DFT results

DFT-PBEsol gives a substitutional vanadium impurity at the Te site in Na2Cu2TeO6 in C2/m (1 in every 4 substituted) a unit cell dimension a of 5.763 Å, a lattice constant b of 8.553 Å, a c of 5.977 Å, an average of the 6 shortest interatomic distances from the doping site of 1.906 Å and a per-atom volume change ΔV/V0 of -1.860 %.
DFT-PBEsol predicts that Mo substituting for Ti (site 2 of 2) in LiTi2O4 in Imm2 (1 in 10) has a unit cell dimension a of 3.858 Å, a lattice constant b of 4.029 Å, a c of 8.837 Å, an average of the 6 shortest interatomic distances from the doping site of 2.057 Å and a per-atom volume change ΔV/V0 of 0.231 %.
DFT-PBE predicts that α-quartz SiO2 has a unit cell dimension a of 5.024 Å, a c of 5.518 Å, a crystallographic density Dx of 2.482 g/cm3, an average nearest-neighbor distance of 1.636 Å and a shortest nearest-neighbor distance of 1.636 Å. Measurements on it find a = 4.913, c = 5.405 Å (α-quartz) and a density of 2.65 g/cm³ (β-quartz (low-temperature form, trigonal), 293 K).
DFT-PBEsol gives the point defect C_{N} in γ-Li3BN2 (1 in every 8 substituted) a unit cell dimension a of 6.554 Å, a c of 10.54 Å, an average nearest-neighbor distance at the doped site of 1.449 Å and a per-atom volume change ΔV/V0 of 2.938 %.
DFT (LDA) gives Zn substituting for Li in α-LiAlO2 in R-3m (1 in 16) a unit cell dimension a of 2.793 Å, a c of 14.22 Å, an average of the 6 shortest interatomic distances from the doping site of 2.189 Å and a per-atom volume change ΔV/V0 of 2.914 %.
DFT-PBEsol gives Zr3Ga2 in P4/mbm a unit cell dimension a of 7.288 Å, a c of 3.648 Å, a crystallographic density Dx of 7.081 g/cm3, an average nearest-neighbor distance of 2.697 Å and a shortest nearest-neighbor distance of 2.546 Å. As measured, it has a = 7.349, c = 3.692 Å (diffraction).
DFT-PBE predicts that the point defect Ti_{Mg} in C15b MgCu4Sn (1 in every 4 substituted) has a unit cell dimension a of 7.072 Å, an average of the 16 shortest interatomic distances from the doping site of 2.947 Å and a per-atom volume change ΔV/V0 of -0.720 %.
DFT-PBEsol gives the point defect Al_{Pb} in Pb2ZrTiO6 in P4mm (1 in every 6 substituted) a unit cell dimension a of 5.665 Å, a c of 4.205 Å, an average of the 4 shortest interatomic distances from the doping site of 1.819 Å and a per-atom volume change ΔV/V0 of -0.280 %.
DFT-r2SCAN gives Ga substituting for Ti in HfTiO4 in P21212 (1 in 4) a unit cell dimension a of 4.697 Å, a lattice constant b of 5.095 Å, a c of 5.632 Å, an average of the 6 shortest interatomic distances from the doping site of 2.008 Å and a per-atom volume change ΔV/V0 of 0.380 %.
DFT-r2SCAN predicts that Te substituting for Cl in CaCH2O3Cl in C2/m (1 in 4) has a unit cell dimension a of 9.960 Å, a lattice constant b of 7.328 Å, a c of 6.952 Å, an average of the 2 shortest interatomic distances from the doping site of 2.334 Å and a per-atom volume change ΔV/V0 of 4.038 %.
DFT-PBE gives O substituting for N (site 1 of 4) in α-Si3N4 in P31c (1 in 16) a unit cell dimension a of 7.878 Å, a c of 5.715 Å, an average of the 3 shortest interatomic distances from the doping site of 1.913 Å and a per-atom volume change ΔV/V0 of 2.107 %.
PBE+D3(BJ) predicts that MgH4ZnO4 in P2/m has a unit cell dimension a of 4.571 Å, a lattice constant b of 3.183 Å, a c of 5.508 Å, a crystallographic density Dx of 3.268 g/cm3, an average nearest-neighbor distance of 1.200 Å and a ∠(a, c) of the conventional cell of 90.07 degrees.
DFT (LDA) predicts that Cd6S3Se2Te in Cm has a unit cell dimension a of 15.59 Å, a lattice constant b of 4.214 Å and a c of 10.03 Å.
DFT-PBE gives SnSiO4 in I-4 a unit cell dimension a of 5.319 Å, a c of 7.829 Å, a crystallographic density Dx of 3.161 g/cm3, an average nearest-neighbor distance of 1.700 Å and a shortest nearest-neighbor distance of 1.650 Å.
DFT-PBEsol gives the point defect Mg_{Zn} (site 1 of 3) in CdZn3O4 in Pm (1 in every 12 substituted) a unit cell dimension a of 5.358 Å, a lattice constant b of 3.295 Å, a c of 5.797 Å, an average of the 4 shortest interatomic distances from the doping site of 1.988 Å and a per-atom volume change ΔV/V0 of 0.117 %.
DFT-PBE predicts that Y2ScAlN4 in P2/m has a unit cell dimension a of 5.678 Å, a lattice constant b of 3.267 Å and a c of 5.721 Å.